tetragonal SCOC [I4/mmm, tetragonal] / DFT (r2SCAN) / a-axis lattice constant: 3.953 Å / cell length c: 15.83 Å [experiment: a = 3.972, c = 15.613 Å (K2NiF4-type body-centred tetragonal, 300 K, neutron diffraction)]
trigonal Ti8C3P2N3 [P-3m1, trigonal], substitutional As impurity at the P site (As_{P}), with 12.5% arsenic / DFT (r2SCAN) / a-axis lattice constant: 3.096 Å / cell length c: 21.33 Å / mean dopant–neighbour distance over the 6 closest atoms: 2.540 Å / ΔV_atom/V_atom: 0.365 %
tetragonal CrNi5Zn4 [P4/mmm, tetragonal] / DFT (r2SCAN) / a-axis lattice constant: 2.593 Å / cell length c: 16.96 Å / mass per unit volume: 8.840 g/cc / mean nearest-neighbour distance: 2.487 Å / minimum distance between any two atoms: 2.467 Å
tetragonal Hf5In [P4/mmm, tetragonal], substitutional Ti impurity at the Hf site (Ti_{Hf}) (site 3 of 3), site fraction 1/20 / DFT (r2SCAN) / a-axis lattice constant: 3.126 Å / cell length c: 13.53 Å / mean dopant–neighbour distance over the 12 closest atoms: 3.116 Å / ΔV_atom/V_atom: -1.065 %
monoclinic CuAsO4 [C2/c, monoclinic] / hybrid DFT (HSE06) / a-axis lattice constant: 7.634 Å / b-axis length: 6.044 Å / cell length c: 7.286 Å
monoclinic Ti2NbCo6Pt3 [Pm, monoclinic], substitutional Cu impurity at the Pt site (Cu_{Pt}) (next to 8 Co, 2 Nb and 2 Ti), site fraction 1/6 / DFT (r2SCAN) / a-axis lattice constant: 5.249 Å / b-axis length: 3.702 Å / cell length c: 8.321 Å / mean dopant–neighbour distance over the 12 closest atoms: 2.599 Å / ΔV_atom/V_atom: 0.972 %
monoclinic LiLaAu2Zn2 [C2/m, monoclinic] / DFT (r2SCAN) / a-axis lattice constant: 7.803 Å / b-axis length: 4.503 Å / cell length c: 6.766 Å / mass per unit volume: 9.367 g/cc / mean nearest-neighbour distance: 2.758 Å / average nearest-neighbor distance around Li (CN = 12): 2.921 Å
Zr2WTi2C5 [R-3m], B substituting for C (next to 6 Ti), 1 in 20 / DFT (r2SCAN) / a-axis lattice constant: 3.177 Å / cell length c: 38.94 Å / mean dopant–neighbour distance over the 6 closest atoms: 2.242 Å / ΔV_atom/V_atom: 0.571 %